{"formula": "MgPtO3", "sg": "Cmcm", "xc": "r2SCAN+D3(BJ)", "calculated energy gap [eV]": 2.03}
{"formula": "CaPt3P", "sg": "I4mm", "xc": "WC", "calculated energy gap [eV]": 0.00, "observed": "CaPt3P (antiperovskite-based tetragonal, P4/nmm): band gap 0 eV (a metal, no gap)"}
{"formula": "Ga2SeTe2", "sg": "Cm", "xc": "BLYP", "calculated energy gap [eV]": 1.02, "observed": "Ga2SeTe2 (defect zincblende with ordered vacancy planes, F-43m): band gap 1.22 eV (optical transmission and reflectance)"}
{"formula": "Na2LaBiS4", "sg": "P2/m", "xc": "DFT-HSE06", "calculated energy gap [eV]": 2.54}